Simulation summary

Formula & Space group & System & Method & Remark & Calculated energy band gap [eV] & experiment \\
\hline
CuFePb & P4/nmm & - & LDA+SOC & - & 0.00 & - \\
I4MgV & C2/m & parallel (FM) spin order & LMBJ & - & 2.22 & - \\
chalcopyrite MgP2Si & - & - & QSGW & - & 2.25 & band gap 2.34 eV (chalcopyrite, UV-vis-NIR transmittance) \\
Ba2LaO6Ta & R-3 & uniaxial strain ε = +1.5% along [1-100] & GW (G₀W₀@PBE) & doubtful: the cells may differ in a second way, such as a distortion that only some of them made, so their differences needn't come from the stated change & 4.94 & - \\
Bi2S2Se & R-3m & - & vdW-DF3-opt2 & - & 0.56 & - \\
Li2SiTe4Zn & P1 & - & HSE06 & - & 1.42 & - \\
CsKSe4Tl2 & I422 & ordered, space group I422, 100% unlike pairs & HSE06 & - & 2.02 & - \\
NbRu3Si2V & R3m & (0001)-plane biaxial strain: +1% & PBEsol & - & 0.00 & - \\